Computed values

| crystal | symmetry | system | experimental value | method | remark | result |
|---|---|---|---|---|---|---|
| kesterite Ag2ZnSiSe4 | - | - | - | PBEsol | - | Debye temperature (elastic) 208.4 K |
| cubic Ga8P7As | F-43m, No. 216 | ε_biax = +2.25% in the (111) plane, all other strains zero | - | GFN1-xTB (tight binding) | - | E_strained − E_unstrained 11.13 meV per atom; avg. in-plane stress (+ = tension) 3.317 GPa |
| orthorhombic TiSiO4 | F222, No. 22 | - | - | SevenNet-0+D3(BJ) (machine-learned potential) | - | lowest zone-centre optic mode frequency (negative when imaginary) 15.94 cm-1 |
| TiNF | F-43m | on the lattice of ZrNF | - | PBE | - | calculated minimum direct band gap 1.981 eV |
| orthorhombic PtNiGe2 | Pmn21, No. 31 | -3% axial strain in the [010] direction | - | r2SCAN | - | average DOS within approximately ±0.2 eV of the Fermi level 0.334 states/eV per atom |
| MgB2ZrO6 | R-3 | -1.5% biaxial strain in the (0001) plane | - | PBEsol | - | cell length a 4.685 angstrom; c 15.31 angstrom; density ρ 3.992 g/cm3; mean nearest-neighbour (NN) spacing 1.522 angstrom; shortest center-to-vertex distance in the Zr coordination polyhedron 2.097 angstrom; distance from Zr to its farthest first-shell neighbor 2.097 angstrom |
| orthorhombic Cd5S3SeTe | Imm2, No. 44 | under 8 GPa | - | PBE | - | cell length a 4.190 angstrom; unit-cell parameter b 4.190 angstrom; c 28.81 angstrom; density ρ 5.679 g/cm3; mean nearest-neighbour (NN) spacing 2.514 angstrom; shortest center-to-vertex distance in the S coordination polyhedron 2.480 angstrom |
| Ir2Pb2O7 pyrochlore | - | (111) plane strained biaxially by +1% | - | PBEsol | - | E_strained − E_unstrained 2.395 meV per atom; avg. in-plane stress (+ = tension) 3.469 GPa |
| ZrTiN2 | P4/mmm | - | - | PET-MAD-S 1.6 (machine-learned potential) | - | lowest zone-centre optic mode frequency (negative when imaginary) 196.7 cm-1 |
| rhombohedral In4BAsSb4 | R-3m, No. 166 | - | - | SCAN | doubtful: it includes the strain energy of another functional's geometry | ΔHf 0.23 eV/atom |
| h-BN | P63/mmc | -0.5% biaxial strain in the (0001) plane | BN (hexagonal (layered), P63/mmc): smallest direct gap 6.42 eV (film, 300 K, photocurrent excitation spectroscopy) | GW (G₀W₀@PBE) | - | calculated minimum direct band gap 4.981 eV |
| orthorhombic Ba3In2O3Te3 | Imm2, No. 44 | - | - | PBEsol0 | - | calculated energy gap 0.79 eV |
| rhombohedral Pb3CdSe4 | R-3m, No. 166 | - | - | B3LYP | - | calculated energy gap 1.27 eV |
| rhombohedral ScNbCS | R3m, No. 160 | -2.4% axial strain in the [0001] direction | - | PBE | - | calculated energy gap 0.00 eV |
| orthorhombic NbW2MoSe8 | Pmm2, No. 25 | (010) plane strained biaxially by -1.5% | - | PBE+D3(BJ) | doubtful: the average over energy may be far from the value at the Fermi level itself, and can even change the other way | average DOS within approximately ±0.4 eV of the Fermi level 0.278 states/eV per atom |
| Ti2Mo2CN | Imm2 | +1.6% biaxial strain in the (100) plane | - | PET-OMat-S (machine-learned potential) | - | mean atomic volume 12.9 Å³/atom |